Computed values

Task: estimate the GGA-PBEsol result for ordered ZnSe0.5Te0.5 in Pmn2_1 (remark: doubtful).
Answer: hole effective mass (harmonic mean over directions) 0.200 m₀

Q: What does rVV10 give for α-germanium(II) selenide ([010] axis strained uniaxially by +1%)?
A: The lowest zone-center optical phonon frequency (negative if imaginary) is 22.01 cm^-1.

Q: What does r²SCAN-L give for Cs5HBr2F2 in C2/m?
A: The ΔHf is -1.92 eV atom⁻¹.

Task: estimate the LDA (VWN) result for CaCu4In in F-43m.
Answer: density of states within about 0.2 eV of the Fermi energy 0.473 states/eV per atom

Task: estimate the PET-OMat-S (machine-learned potential) result for BeTe in F-43m (-0.75% uniaxial strain along [110]).
Answer: cell volume per atom 22.6 Å^3/atom

Task: estimate the PET-MAD-S 1.6+D3(BJ) (machine-learned potential) result for PbHg7SSe7 in P3m1 (remark: without LO-TO splitting).
Answer: maximum zone-center phonon frequency (no LO-TO splitting) 232 cm^-1

Q: What does GGA-PBEsol give for Ca2TaO3 in C2/m?
A: The mean distance between the tantalum site and the 6 closest atoms is 2.266 Å.

Task: estimate the r2SCAN meta-GGA result for anatase hafnium dioxide (at a pressure of 12 GPa) (remark: without LO-TO splitting).
Answer: maximum zone-center phonon frequency (no LO-TO splitting) 721 cm^-1
In the lab, HfO2 (P21/c) at ambient pressure shows a highest zone-centre phonon of 773 cm⁻¹ (Raman scattering).